Au3NaTe4Zr (#215) | HSE06+SOC | computed largest eigenvalue gap in the neighborhood of the Fermi level: 1.415 eV | computed energy gap between occupied and unoccupied states: 1.415 eV
Ga2AlNP2 (Cm) | DFT-HSE06 | computed largest eigenvalue gap in the neighborhood of the Fermi level: 0.684 eV | computed energy gap between occupied and unoccupied states: 0.684 eV
MgPb4S5 (#71), v_Pb[0] (site 2 of 2), 30-atom cell | DFT-PBEsol | computed largest eigenvalue gap in the neighborhood of the Fermi level: 0.656 eV | computed energy gap between occupied and unoccupied states: 0.000 eV
Ge3Si5 (#121), Al_Ge (site 1 of 2), 1 in 24 | DFT-r2SCAN | computed largest eigenvalue gap in the neighborhood of the Fermi level: 0.635 eV | computed energy gap between occupied and unoccupied states: 0.000 eV
BiFS, O_S in a sheet, 25% O | DFT-HSE06 | computed largest eigenvalue gap in the neighborhood of the Fermi level: 2.538 eV | computed energy gap between occupied and unoccupied states: 2.538 eV
β-bismuth orthoniobate | DFT-HSE06 | computed largest eigenvalue gap in the neighborhood of the Fermi level: 3.959 eV | computed energy gap between occupied and unoccupied states: 3.959 eV [lab value: band gap 3.36 eV (powder, diffuse reflectance)]
MgO5SiV (#9), Va_Mg[0], 32-atom cell | r2SCANh | computed largest eigenvalue gap in the neighborhood of the Fermi level: 1.332 eV | computed energy gap between occupied and unoccupied states: 0.414 eV | total spin magnetic moment of the cell: 2 Bohr magnetons | maximum site-projected spin moment: 0.805 Bohr magnetons
sodalite-type C4A3, Hg_Al, 1 in 12 | DFT-HSE06 | computed largest eigenvalue gap in the neighborhood of the Fermi level: 3.686 eV | computed energy gap between occupied and unoccupied states: 0.598 eV | total spin magnetic moment of the cell: 1 Bohr magnetons | maximum site-projected spin moment: 0.175 Bohr magnetons
Cd3STe5Zn3 (#1), Ga_Zn (site 1 of 3), 1 in 6 | DFT-PBEsol | computed largest eigenvalue gap in the neighborhood of the Fermi level: 0.488 eV | computed energy gap between occupied and unoccupied states: 0.000 eV
AlN7Sc6 (#12), v_N[0] (site 3 of 4), 42-atom cell | DFT-HSE06 | computed largest eigenvalue gap in the neighborhood of the Fermi level: 0.883 eV | computed energy gap between occupied and unoccupied states: 0.000 eV
P2S6SbTl (#4), Br_S (site 4 of 6), 1 in 24 | DFT-r2SCAN | computed largest eigenvalue gap in the neighborhood of the Fermi level: 1.561 eV | computed energy gap between occupied and unoccupied states: 0.000 eV [lab value: undoped P2S6SbTl (P21): band gap 2.34 eV (powder, diffuse reflectance)]
BiCl6CsMn (#149) | HSE06+SOC | computed largest eigenvalue gap in the neighborhood of the Fermi level: 3.788 eV | computed energy gap between occupied and unoccupied states: 3.788 eV | maximum site-projected spin moment: 4.575 Bohr magnetons | largest magnitude of the atomic orbital moment μL: 0.001 Bohr magnetons
Sc2S2Se (Immm), P substituting for Se, 1 in 7 | B1WC | computed largest eigenvalue gap in the neighborhood of the Fermi level: 1.324 eV | computed energy gap between occupied and unoccupied states: 1.324 eV | total spin magnetic moment of the cell: 1 Bohr magnetons
BBe2F2FrO3 (#155) | LAK | computed largest eigenvalue gap in the neighborhood of the Fermi level: 5.815 eV | computed energy gap between occupied and unoccupied states: 5.815 eV
CoSb2-type iridium dinitride, Ta_Ir, 1 in 12 | DFT-HSE06 | computed largest eigenvalue gap in the neighborhood of the Fermi level: 0.979 eV | computed energy gap between occupied and unoccupied states: 0.979 eV
hafnium germanate (HfGeO4) (#141), In_Ge, 1 in 8 | DFT-PBEsol | computed largest eigenvalue gap in the neighborhood of the Fermi level: 3.868 eV | computed energy gap between occupied and unoccupied states: 0.000 eV